## Sc3InO6 (space group Pc)
SCAN results
alloy formation enthalpy from the Pbcn parent compounds In₂O₃ and Sc₂O₃: 9.967 meV per atom

## tetragonal PtNiCo₂Si₈ (space group I4/mmm, tetragonal)
PET-OMat-S (machine-learned potential) results
arithmetic mean of the Voigt and Reuss shear moduli: 49.19 GPa
VRH Young's modulus: 133.5 GPa
maximum phonon frequency at Γ (simulation cell): 391.8 cm^-1
alloy formation enthalpy from the P4/mmm parent compounds CoNiSi₄ and CoPtSi₄: 3.841 meV per atom

## Mg7GeN6 (space group Ibam)
BLYP results
remark: doubtful: it includes the strain energy of another functional's geometry
ΔE_f: -0.85 eV per atom

## SnPb₆GeI₁₆, 2D sheet
PBE+D3 results
electron affinity (EA): 3.77 eV

## trigonal Zn₂PBr (space group P3m1, trigonal), 2D sheet, 4 layers
r2SCAN+D3(BJ) results
remark: doubtful: the gap is so narrow that the bands may be crossed or inverted
calculated E_g (direct): 0.035 eV

## zinc-blende AlAs (1 1 0) (space group F-43m, cubic), 14.1 Å film
HSE06@PBE results
electron affinity (EA): 4.28 eV
lab value: AlAs (F-43m): electron affinity = 3.5 eV (300 K)

## Sn2Si9Ge (space group Fmm2)
vdW-DF2 results
remark: doubtful: it includes the strain energy of another functional's geometry
alloy formation enthalpy from the Fmm2 parent compounds SnSi₃ and Si₃Ge: 5.379 meV per atom

## tetragonal ordered MgS₀.₅Se₀.₅ (space group P-4m2, tetragonal), As on the Se site, 1 in 8
GGA-PBEsol results
total magnetic moment per cell: 1 μB
largest local magnetic moment (spin contribution): 0.310 μB

## MnCoSn2O6 (space group R3)
GGA-PBEsol results
remark: not the ground state
largest local magnetic moment (spin contribution): 4.271 μB

## chalcostibite CuSbS₂ (1 0 0), 9.0 Å film
HSE06 results
calculated E_g (direct): 1.322 eV
lab value: bulk CuSbS2 (Pnma): smallest direct gap = 1.6 eV (300 K, optical absorption)

## tetragonal ordered PbSe₀.₅S₀.₅ (space group P4/mmm, tetragonal)
r²SCAN results
arithmetic mean of the Voigt and Reuss shear moduli: 31.08 GPa
VRH Young's modulus: 78.77 GPa
ν (Hill average): 0.267
longitudinal acoustic velocity (polycrystalline average): 3.538 km s⁻¹
aggregate shear-wave velocity V_S: 1.995 km s⁻¹
elastic Debye temperature θ_D: 217.8 K

## rhombohedral ordered Zr₀.₅Ti₀.₅N (10-10) (space group R-3m, rhombohedral), 3.6 Å film
GGA-PBE results
surface formation energy: 2.48 J/m2

## trigonal NiTeSe (space group P3m1, trigonal)
GGA-PBE results
remark: doubtful: it includes the strain energy of another functional's geometry
ΔE_f: -0.20 eV per atom

## BaHCl (space group P4/nmm), neutral H interstitial, 24-atom cell
GGA-PBEsol results
maximum host-atom displacement: 0.234 Å

## monoclinic ZnSc₂SiO₆ (space group P2₁/c, monoclinic), neutral vacancy on the Si sublattice, 40-atom cell, from the pure elements
GGA-PBEsol results
formation enthalpy: 13.09 eV

## β-FeB
CHGNet 0.3.0 (machine-learned potential) results
volume per atom: 8.0 Å3/atom
lab value: volume = 8.23 Å³/atom (300 K, diffraction)